Calculated properties

Formula	Symmetry	Case	Method	Calculated energy gap [eV]	measured
orthorhombic CaF2	#26	-	GW (G0W0 from PBE)	10.27	CaF2 (Fm-3m): band gap = 11.6 eV
tetragonal MnNi3Al2	#123	-	DFT (r2SCAN)	0.00	-
orthorhombic InGaPAs	#25	-	HSE06@PBE	0.73	-
orthorhombic MgZnO2	#31	-	PBE0+D3(BJ)	4.04	Mg0.5Zn0.5O (alloy): band gap = 4.5 eV (film)
HfZrMo2Si2	Pmc21	-0.8% biaxial strain in the (001) plane	DFT (r2SCAN)	0.00	-
rhombohedral BiScS3	#161	under 0.5 GPa	PBE0	3.08	-
cubic LiCdBi	#216	lattice parameters set to LiMgBi values	hybrid DFT (HSE06)	0.00	-
rhombohedral PtCuOSe	#160	-	AM05	0.00	-
rhombohedral GaAlO3	#155	ordered R32 structure with 12% unlike-atom pairs	HSE06@PBE	5.78	GaAlO3 (alloy, R-3c): band gap = 6.45 eV (film, XPS energy-loss onset)
hexagonal CrMnNi2As2	#189	-	DFT (PBEsol)	0.00	-
tetragonal ZnIn2Se4	#121	lattice parameters set to CdIn2Se4 values	HSE06@PBE	1.52	ZnIn2Se4 (I-42m): band gap = 1.82 eV (film, 293 K, optical absorption)
orthorhombic SiZrO4	#65	-	GW (G0W0 from PBE)	3.18	SiZrO4 (phase not stated): band gap = 6.5 eV
In2GaSe2S	-	sheet, -0.75% uniaxial strain along a shortest lattice vector	DFT (PBEsol)	1.56	-
orthorhombic Ti3Zn	#25	+1.5% (001) biaxial strain	DFT (PBEsol)	0.00	-
Zr3Si5C8	P3m1	-	hybrid DFT (HSE06)	1.51	-
monoclinic Sb4S4BrI3	#6	+1% [001] uniaxial strain	r2SCAN+D3(BJ)	1.74	-